DFT results

- orthorhombic PbPtSe (Pca2₁, orthorhombic): r²SCAN+rVV10 formation energy -0.45 eV per atom
- tetragonal ScNbPt₂Sn₂ (I4̄2d, tetragonal): DFT-PBE total magnetic moment per atom 0.00 μB per atom
- Gd2Pt2Zn (Cmmm): DFT (r2SCAN) formation energy -0.99 eV per atom
- rhombohedral CsNa₂Cu₃P₂ (R3̄m, rhombohedral): HSEsol computed minimum vertical gap between the valence and conduction bands 1.08 eV, mass density 4.12 g/cm^3
- alpha-Cu3V2O8 (P-1): DFT (r2SCAN) maximum magnetic moment on an individual atom 0.67 μ_B
- CsCl-type IrAl: DFT-PBE formation energy -0.93 eV per atom; vs experimental value: formation enthalpy -185.5 kJ/mol (powder, direct synthesis calorimetry)
- orthorhombic NiFeO(PO₄) (Pnma, orthorhombic): DFT (r2SCAN) maximum magnetic moment on an individual atom 3.76 μ_B, saturation magnetization 0.00 T, FM stabilisation energy against the most favourable competing order -104 meV per magnetic atom
- G-phase Ta₆Ni₁₆Si₇: DFT (r2SCAN) volume per atom 11.9 Å³/atom